| Crystal | Space group | System | experiment | Theory | Result |
|---|---|---|---|---|---|
| Be3PdTe4 | P4_2/mmc, tetragonal | temperature: 300 | - | r2SCAN+rVV10 | lattice thermal conductivity along the most conductive direction at 300 K (BTE, r2SCAN) 28.40 W m⁻¹ K⁻¹; average lattice thermal conductivity κL at 300 K without isotope scattering (Boltzmann transport equation, r2SCAN) 25.35 W m⁻¹ K⁻¹; 4ph scattering rate Γ_4ph normalised by the total rate for heat-carrying modes at 300 K (BTE with r2SCAN force constants) 7.2 %; phonon mean free path at 50% cumulative lattice thermal conductivity at 300 K (BTE, r2SCAN) 78.8 nm; BTE-calculated LTC along the a axis at 300 K using r2SCAN 28.40 W m⁻¹ K⁻¹; component of the lattice thermal conductivity tensor along b at 300 K (DFT-r2SCAN, BTE) 28.40 W m⁻¹ K⁻¹ |
| alpha-WB | I41/amd | - | volume = 10.27 Å³/atom (diffraction) | r²SCAN | V/N 10.3 A^3/atom |
| Mo3N4 | Pnnm | - | - | r²SCAN | V/N 10.8 A^3/atom |
| NaO2Sb | Pca2_1, orthorhombic | gap: G0W0 | - | derived from HSE06, and from the Bethe-Salpeter equation (on r2SCAN's bands, from G0W0's gap), with any spin-orbit correction | optical gap (first bright exciton, SOC-corrected) 4.40 eV |
| YBiSe2 | R-3m | - | - | r2SCAN+rVV10 | modulus of elasticity in shear 15 GPa; modulus of elasticity 41 GPa |
| Ag3AuCu8O6 | P-1, triclinic | - | - | perturbation theory (r2SCAN+U) | electronic dielectric constant supplied to AMSET 7.1 |
| InS | P6_3mc, hexagonal | - | - | r2SCAN+rVV10 | net magnetization 0.00 μB per atom |
| F7MoNO | R3m, rhombohedral | - | - | HSE | computed minimum vertical gap between the valence and conduction bands 4.38 eV |